Calculated properties

At the PET-OMat-S (machine-learned potential) level, InGa3AsSb3 in R3m (-4.5% biaxial strain in the (0001) plane, other dimensions held) (remark: without LO-TO splitting) shows a maximum zone-center phonon frequency (no LO-TO splitting) of 257 cm⁻¹.

According to MACE-MPA-0 (machine-learned potential), As2 Be1 Cs1 K2 Rb1 in R3m (remark: without LO-TO splitting) has a maximum zone-center phonon frequency (no LO-TO splitting) of 803 cm⁻¹.

At the GGA-PBEsol level, rhombohedral BaTiO₃ (remark: without LO-TO splitting) shows a maximum zone-center phonon frequency (no LO-TO splitting) of 512 cm⁻¹. In experiments on it, the highest zone-centre phonon is 522 cm⁻¹ (single crystal, Raman scattering).

At the r2SCAN meta-GGA level, Ge1 Hf1 O8 Si2 in Cmmm (remark: without LO-TO splitting) shows a maximum zone-center phonon frequency (no LO-TO splitting) of 909 cm⁻¹.

According to HSE06 hybrid DFT, Sr2IrH5 in I4mm (remark: without LO-TO splitting) has a maximum zone-center phonon frequency (no LO-TO splitting) of 2000 cm⁻¹.

At the DFT-LDA level, Ge3 Si6 Sn1 in Imm2 ((100)-plane biaxial strain: +3%) (remark: without LO-TO splitting) shows a maximum zone-center phonon frequency (no LO-TO splitting) of 462 cm⁻¹.

According to GGA-PBEsol, Cs2PtF4Cl2 in I4/mmm (+1% uniaxial strain along [001]) (remark: without LO-TO splitting) has a maximum zone-center phonon frequency (no LO-TO splitting) of 554 cm⁻¹.

According to r2SCAN meta-GGA, Cl6 Fr2 Sc1 Tl1 in Fm-3m (remark: without LO-TO splitting) has a maximum zone-center phonon frequency (no LO-TO splitting) of 291 cm⁻¹.

According to r²SCAN+D3(BJ), S in C2221 (remark: without LO-TO splitting) has a maximum zone-center phonon frequency (no LO-TO splitting) of 540 cm⁻¹. In experiments on S (orthorhombic (rhombic), Fddd), the highest zone-centre phonon is 473 cm⁻¹ (polycrystal, 300 K, Raman-active Ag internal mode, Raman scattering).

At the r2SCAN meta-GGA level, KTlCu4Nb2S8 in Pm (+1% biaxial strain in the (100) plane) (remark: without LO-TO splitting) shows a maximum zone-center phonon frequency (no LO-TO splitting) of 443 cm⁻¹.

According to PET-OMat-S (machine-learned potential), Ag1 Cu2 Na1 Se2 in P-3m1 (remark: without LO-TO splitting) has a maximum zone-center phonon frequency (no LO-TO splitting) of 176 cm⁻¹.

At the GGA-PBEsol level, S3 Se2 Te1 Zn6 in P3m1 ((0001)-plane biaxial strain: +1.5%) (remark: without LO-TO splitting) shows a maximum zone-center phonon frequency (no LO-TO splitting) of 323 cm⁻¹.

At the GGA-PBEsol level, Sr2MnO2Cl2 in I4/mmm (+0.8% uniaxial strain along [001]) (remark: without LO-TO splitting) shows a maximum zone-center phonon frequency (no LO-TO splitting) of 512 cm⁻¹.

At the r2SCAN meta-GGA level, In1 Mn1 in P6/mmm ([11-20] axis strained uniaxially by -2%) (remark: without LO-TO splitting) shows a maximum zone-center phonon frequency (no LO-TO splitting) of 264 cm⁻¹.

At the GGA-PBEsol level, Ag1 Au1 In4 in P2/m (at the lattice parameters of AuAgSn₄) (remark: without LO-TO splitting) shows a maximum zone-center phonon frequency (no LO-TO splitting) of 133 cm⁻¹.

According to SevenNet-l3i5 (machine-learned potential), Sn1 Ti1 Zr2 in P4/mmm (remark: without LO-TO splitting) has a maximum zone-center phonon frequency (no LO-TO splitting) of 168 cm⁻¹.

According to HSE06 hybrid DFT, Ag1 N2 Pd1 in P6₃/mmc (remark: without LO-TO splitting) has a maximum zone-center phonon frequency (no LO-TO splitting) of 696 cm⁻¹.

According to MACE-MPA-0 (machine-learned potential), Ag2 Al1 Ti1 in Fm-3m (remark: without LO-TO splitting) has a maximum zone-center phonon frequency (no LO-TO splitting) of 235 cm⁻¹.

According to HSE06 hybrid DFT, Sb1 Sc2 Se1 in P4/mmm (remark: without LO-TO splitting) has a maximum zone-center phonon frequency (no LO-TO splitting) of 266 cm⁻¹.

According to GFN1-xTB (tight binding), WMoS3Se in P3m1 (+2.4% uniaxial strain along [0001]) (remark: doubtful: it relaxed to a cell whose proportions differ from the given one's by over 8%; without LO-TO splitting) has a maximum zone-center phonon frequency (no LO-TO splitting) of 420 cm⁻¹.

According to PET-OMat-S (machine-learned potential), Hf₂CSn MAX phase in P6₃/mmc (strained +4.5% in shear between [1-100] and [0001]) (remark: without LO-TO splitting) has a maximum zone-center phonon frequency (no LO-TO splitting) of 599 cm⁻¹.

At the GGA-PBEsol level, δ′-NbN in P6₃/mmc ([1-100] axis strained uniaxially by +0.75%) (remark: without LO-TO splitting) shows a maximum zone-center phonon frequency (no LO-TO splitting) of 658 cm⁻¹.

At the HISS level, B2 FeSi (remark: without LO-TO splitting) shows a maximum zone-center phonon frequency (no LO-TO splitting) of 341 cm⁻¹. Experiment gives FeSi (cubic B20, P213) a highest zone-centre phonon of 454 cm⁻¹ (single crystal, 4 K, far-infrared reflectivity).

At the PET-MAD-S 1.6 (machine-learned potential) level, TiPtAl in P63/mmc (+1.2% uniaxial strain along [11-20]) (remark: without LO-TO splitting) shows a maximum zone-center phonon frequency (no LO-TO splitting) of 335 cm⁻¹.